Computed values

PBEsol+D3 predicts that a neutral Ga-on-Al antisite in Ga2AlPAs2 (space group Imm2) (30-atom cell, from the pure elements) (remark: doubtful: it includes the strain energy of another functional's geometry) has a formation energy of 0.29 eV.
DFT-PBE predicts that B substituting for C (site 3 of 6) in TaSi5C6 (space group P3m1) (1 in 24) has a lattice constant a of 3.147 Å, a lattice constant c of 15.74 Å, a mean distance from the doped site to its 4 nearest neighbours of 1.941 Å and a change in volume per atom of 0.924 %.
HSE06@PBE gives the neutral point defect v$_\text{Si}$ (site 5 of 7) in SnSi$_7$C$_8$ (space group Pm) (32-site supercell) a theoretical gap between filled and empty levels of 1.194 eV.
DFT (LDA) predicts that MoWN$_2$ (space group P6$_3$/mmc) has a density of states within about 0.4 eV of the Fermi level of 0.422 states/eV per atom.
DFT-PBEsol gives the neutral point defect Al$_\text{i}$ in Al$_6$YLa (space group P$\bar{6}$m2) (48-site supercell) a density of states within about 0.4 eV of the Fermi level of 0.313 states/eV per atom.
DFT-PBE gives the (100) surface of CaPd2Ge2 (space group I4/mmm) (6.5 Å film) a mean distance to the nearest neighbour of 2.606 Å, a distance between the film's outermost nuclei of 4.628 Å and a shortest distance between two atoms of 2.438 Å.
r2SCAN+rVV10 predicts that the neutral point defect Ta$_\text{Nb}$ (site 1 of 2) in Nb$_2$TaHfN$_4$ (space group P3m1) (32-site supercell) has a density of states within about 0.4 eV of the Fermi level of 0.228 states/eV per atom.
PET-MAD-S 1.6 (machine-learned potential) predicts that NbTiCN (space group I$\bar{4}$m2) has a volume of 10.5 Å³/atom.
HSE06@PBE gives a (11$\bar{2}$0)-oriented surface of AlGaSb$_2$ (space group P3m1) (4.3 Å thin film) an electron affinity of 3.56 eV.
HSE06@PBE gives the neutral point defect Se$_\text{S}$ in Ga$_4$Se$_3$S (space group P3m1) (32-site supercell) a theoretical widest gap near the Fermi level of 1.691 eV and a theoretical gap between filled and empty levels of 1.691 eV.
DFT-PBE predicts that As substituting for Si in A15 V3Si (space group Pm-3n) (12.5% As) has a lattice constant a of 4.707 Å, a mean distance from the doped site to its 12 nearest neighbours of 2.656 Å and a change in volume per atom of 0.276 %.
DFT (r2SCAN) predicts that CdTi$_5$Y$_3$Si$_6$ (space group P31m) (remark: doubtful: it includes the strain energy of another functional's geometry) has an energy of mixing from YTi2Si2 and YCd2Si2 in the P-3m1 structure of -1.531 meV/atom.
hybrid DFT (HSE06) gives Al$_3$Ga$_2$InAs$_6$ (space group P1) a theoretical widest gap near the Fermi level of 1.474 eV and a theoretical gap between filled and empty levels of 1.474 eV.
DFT-PBEsol predicts that the point defect Al$_\text{Si}$ in 3C-silicon carbide (space group F$\bar{4}$3m) (1 in every 27 substituted) (remark: doubtful: the moment doesn't fit the electron count, so bands are partly filled on this k-mesh) has a net spin moment of the cell of 0.764 μB and a largest spin moment on one atom of 0.042 μB.
vdW-DF-cx predicts that Pt4S3Se3Te2 (space group Pm) has a density of states within about 0.4 eV of the Fermi level of 0.254 states/eV per atom.
r2SCAN+rVV10 gives a nanosheet of Cr$_3$InO$_4$Cl$_4$ (space group Pmm2) (layer number N = 1) a net magnetic moment of 0.75 μB/atom.
MACE-MPA-0 (machine-learned potential) gives SiGe3C2O2S2 (space group P1) a formation energy of -0.38 eV/atom.
DFT (r2SCAN) predicts that a (110)-oriented surface of rocksalt barium sulphide (9.1 Å thin film) has an ionization energy of 4.06 eV. Measurements on BaS (cubic, Fm-3m) find an ionisation energy of 4.9 eV (298 K, photoelectric threshold).
r2SCAN+rVV10 gives the point defect Sn$_\text{Ag}$ in elemental silver (1 in every 27 substituted) (remark: doubtful: it includes the strain energy of another functional's geometry) a substitution energy of -0.19 eV.
DFT (LDA) predicts that a (11$\bar{2}$0)-oriented surface of SnSi$_3$C$_4$ (space group P3m1) (8.0 Å thin film) has an electron affinity of 4.87 eV.
DFT-PBEsol predicts that AlY$_3$F$_{12}$ (space group Im$\bar{3}$m) (remark: doubtful: the cell and its end members may not have kept one structure) has an energy of mixing from YF3 and AlF3 in the Pm-3m structure of 57.04 meV/atom.
DFT-PBEsol gives RhCo (space group P-6m2) (remark: doubtful: it includes the strain energy of another functional's geometry) a formation energy of 0.09 eV/atom.
DFT (r2SCAN) predicts that the point defect F$_\text{O}$ in rutile-type zirconium dioxide (25% F-doped, under +1% (001) epitaxial strain) has a net spin moment of the cell of 0.959 μB and a largest spin moment on one atom of 0.449 μB.
hybrid DFT (HSE06) predicts that yttrium orthoaluminate (space group R$\bar{3}$c) has a theoretical smallest direct gap of 6.867 eV.
PET-MAD-S 1.6 (machine-learned potential) predicts that InSbTe$_3$ (space group R3m) (remark: doubtful: it includes the strain energy of another functional's geometry) has a formation energy of -0.27 eV/atom.
DFT-PBEsol predicts that a slab cut parallel to the (110) plane of actinium (thickness ≈ 10 Å) has a density of states within about 0.2 eV of the Fermi level of 1.765 states/eV per atom.
DFT-PBEsol predicts that the point defect Cu$_\text{Zn}$ (site 4 of 4) in Zn$_3$S$_2$Se (space group R3) (1 in every 12 substituted) has a substitution energy of 1.62 eV.
PET-MAD-S 1.6 (machine-learned potential) predicts that a neutral Ag vacancy (7-fold site) in BaAg4Sb2 (space group R-3m) (28-atom cell, from the pure elements) has a formation energy of 0.40 eV.
MACE-MPA-0+D3(BJ) (machine-learned potential) gives neutral V_N (site 3 of 4) in In6GaAlN8 (space group P3m1, trigonal) (relative to the pure elements, supercell of 32 atoms) a formation energy of 2.13 eV.
PBE0 gives the neutral point defect F$_\text{i}$ in rutile-type nickel(II) fluoride (24-site supercell) a theoretical gap between filled and empty levels of 2.228 eV, a net spin moment of the cell of 1 μB and a largest spin moment on one atom of 1.991 μB.
DFT (LDA) predicts that a (001)-oriented surface of yttrium niobate (space group P2/c) (7.9 Å thin film) has a theoretical band gap of 3.56 eV. In the lab, bulk YNbO4 (monoclinic fergusonite, C2/c) shows a band gap of 4.55 eV (powder, UV-vis diffuse reflectance).
DFT (LDA) predicts that In substituting for Sn in inverse spinel Mg2SnO4 (space group Imma) (1 in 4) (remark: doubtful: it includes the strain energy of another functional's geometry) has a substitution energy of 2.78 eV.